Calculated properties

[HSE06@PBE] 1T-HfS2 (P-3m1), sheet, 3 layers: calculated band gap = 2.0 eV; vs expt.: bulk HfS2 (P-3m1): band gap 2.0 eV (indirect)
[HSE06@PBE] 3R-MoS2 (R3m), sheet, 3 layers (remark: doubtful: the step to a band edge, which was taken from another method's bands, may not hold here): ionization energy = 5.3 eV; vs expt.: MoS2 (2H monolayer, P63/mmc): ionisation energy 6.02 eV (monolayer, UPS)
[LAK] Ga3As2Sb (P3m1), (11-20) slab, 8.3 Å thick film (remark: doubtful: it includes the strain energy of another functional's geometry): surface energy = 0.6 J/m²
[DFT (PBEsol)] ZnBe3O3Se (Pm), neutral Zn self-interstitial, periodic cell with 32 atoms: calculated gap between filled and empty levels = 1.398 eV
[DFT (PBEsol)] PbSrSiGeO6 (Pmmm): hole mass (harmonic mean over directions) = 0.613 m_e, energy of mixing from SrPbGe2O6 and SrPbSi2O6 in the P4/mmm structure = 1.039 meV/atom
[DFT (PBE)] BaSiN2 (Cmce), (001) slab, 11.5 Å thick film: electron affinity = 1.2 eV
[PBE+D3] Mg4CdO5 (Immm): electron effective mass = 0.30 electron masses
[RPBE] Ni2YSi2 (I4/mmm): density of states within about 0.4 eV of the Fermi level = 0.600 states/eV per atom
[DFT (r2SCAN)] antifluorite Mg2Ge (Fm-3m), neutral Ge interstitial, 24-atom cell, Mg-rich (remark: doubtful: it includes the strain energy of another functional's geometry): formation energy = 3.3 eV
[DFT (PBEsol)] rutile IrO2, Rh-for-Ir substitution, sublattice concentration 1/8: lattice constant a = 4.484 Å, lattice constant c = 3.153 Å, mean distance from the doped site to its 6 nearest neighbours = 1.981 Å, change in volume per atom = -0.394 %
[revPBE] InSb, (110) slab, 11.5 Å thick film: electron affinity = 3.6 eV; vs expt.: electron affinity 4.59 eV (single crystal, (110) face, photoelectric threshold minus gap)
[DFT (PBEsol)] ZnCuNi2 (Fm-3m), (110) slab, 4.0 Å thick film: mean distance to the nearest neighbour = 2.407 Å, distance between the film's outermost nuclei = 2.507 Å, shortest distance between two atoms = 2.398 Å